## ordered In0.5Ga0.5P (No. 156), -1.2% (0001) biaxial strain
GFN1-xTB (tight binding) results
remark: without LO-TO splitting
highest zone-center phonon frequency: 348 cm-1
experiment: unstrained In0.5Ga0.5P (alloy, F-43m): highest zone-centre phonon = 372 cm⁻¹ (infrared transmission)

## Ta3SnS6 (No. 193)
r²SCAN results
remark: doubtful: it includes the strain energy of another functional's geometry
formation energy: -1.1 eV/atom

## RhNiCuAl3 (P4mm)
PET-OMat-S (machine-learned potential) results
formation energy: -0.6 eV/atom

## PdAgCu2 (No. 123), -1.5% (001) biaxial strain
GGA-PBEsol results
strain normal to the (001) plane: 2.603 %